First-principles data

HSE06@PBE gives a sheet of BiAs2SbSe3Te3 a computed smallest direct gap of 1.338 eV.
PBE+D3 predicts that ordered Ge0.25Si0.75O2 (space group No. 143) has a computed band gap of 4.7 eV.
r²SCAN predicts that WSTe (space group P-3m1) has a computed band gap of 0.3 eV.
MACE-MPA-0 (machine-learned potential) predicts that InNbS4 (space group I-4) has an elastic constant C44 of 11.66 GPa, a Poisson's ratio (Hill average) of 0.231, a longitudinal speed of sound in a polycrystal of 2.997 km/s, a transverse speed of sound in a polycrystal of 1.773 km/s and an elastic Debye temperature of 189.5 K.
When MgO (NaCl type, Fm-3m) is measured, the band gap is 8.0 eV. r²SCAN gives magnesium monoxide (MgO) (space group No. 136) a computed smallest direct gap of 4.133 eV.
MACE-MPA-0 (machine-learned potential) predicts that ordered In0.5Sc0.5N (space group No. 156) has a shear modulus (Hill average) of 44.62 GPa, a Young's modulus (Hill average) of 118.0 GPa, an elastic constant C11 of 187.0 GPa, an elastic constant C12 of 96.31 GPa, an elastic constant C13 of 73.38 GPa and an elastic constant C33 of 146.8 GPa.
GW (G0W0 from PBE) predicts that SnSi2 (space group No. 44) has a computed smallest direct gap of 1.121 eV.
PET-OMat-S (machine-learned potential) predicts that dicesium tin hexaiodide (Cs2SnI6) (space group No. 225) has a shear modulus (Hill average) of 2.47 GPa, a Young's modulus (Hill average) of 6.48 GPa, an elastic constant C11 of 7.79 GPa, an elastic constant C12 of 4.74 GPa, an elastic constant C44 of 3.41 GPa and a Poisson's ratio (Hill average) of 0.312.
PBE+D3 gives ordered SnS1.5Se0.5 (space group No. 46) (+2% biaxial strain in (001), no Poisson relaxation) (remark: doubtful) a hole mass (harmonic mean over directions) of 0.827 m_e.
Experiment gives unstrained BN (F-43m) a volume of 5.91 Å³/atom (diffraction). LDA predicts that boron nitride (BN) (space group No. 187) (-0.5% strain applied along the [11-20] axis) has a volume of 8 Å³ per atom.
WC gives yttrium monoaluminate (YAlO3) (space group No. 221) (using the LaAlO3 cell parameters) a computed smallest direct gap of 3.296 eV.
EAM (force field) predicts that Fe3Co2Pt7 (space group No. 115) has a lowest optical phonon at the zone centre (negative if imaginary) of 63.01 cm⁻¹.